First-principles data

compound & space group & system & lab value & method & remark & result \\
\hline
BaSb2O6 & P-31m & - & - & DFT (PBEsol) & without LO-TO splitting & highest-frequency Γ mode without LO–TO splitting 643 1/cm \\
TlScZr2O6 & Amm2 & - & - & revTPSS & - & calculated minimum direct band gap 3.692 eV \\
SrZrO2Se & P4/mmm & - & - & DFT (PBE) & - & calculated Eg 1.85 eV \\
ordered Hf0.5Ti0.5S2 & - & two-dimensional crystal & - & optB88-vdW & - & calculated minimum direct band gap 0.498 eV \\
Nb3Sb & Pm-3n & (001) plane strained biaxially by -3.6% & unstrained Nb3Sb (Pm-3n): volume = 18.24 Å³/atom (diffraction) & DFT (PBE) & - & V/N 17.8 Å³/atom \\
rock-salt InAs & Fm-3m & +0.8% biaxial strain in the (111) plane & unstrained InAs (F-43m): volume = 27.79 Å³/atom (diffraction) & GFN1-xTB (tight binding) & - & V/N 19.4 Å³/atom \\
RhCu & Pm-3m & - & - & DFT (PBE) & - & D(E) averaged from about 0.2 eV below to about 0.2 eV above EF 1.260 states/eV per atom; Fermi-surface average of vF 3.248 10⁵ m/s; spin polarization ratio near the Fermi energy -31.96 %; arithmetic mean of the Voigt and Reuss shear moduli 46.28 GPa; E_VRH 128.1 GPa; maximum spin magnetic moment on a single atom 0.807 μB \\
ordered CdS0.5Te0.5 & P3m1 & (0001) plane strained biaxially by +3% & - & PET-OMat-S (machine-learned potential) & - & strain energy 11.83 meV per atom; ⟨σ∥⟩ (tension positive) 1.974 GPa \\
4H-Au & - & - & - & AM05 & doubtful & Fermi-surface average of vF 12.99 10⁵ m/s \\
ScBi2GaO6 & R3 & - & - & PET-OMat-S (machine-learned potential) & - & frequency of the lowest Γ-point optical mode (negative values denote imaginary frequencies) 80.79 1/cm \\
beta-pyrochlore CsW2O6 & - & (001) plane strained biaxially by -2% & - & DFT (PBEsol) & - & calculated Eg 0.00 eV \\
Zr2Fe3Ga & P6_3/mmc & (10-10) plane strained biaxially by +2.4% & - & r2SCAN meta-GGA & - & total magnetic moment per atom 0.69 Bohr magnetons per atom \\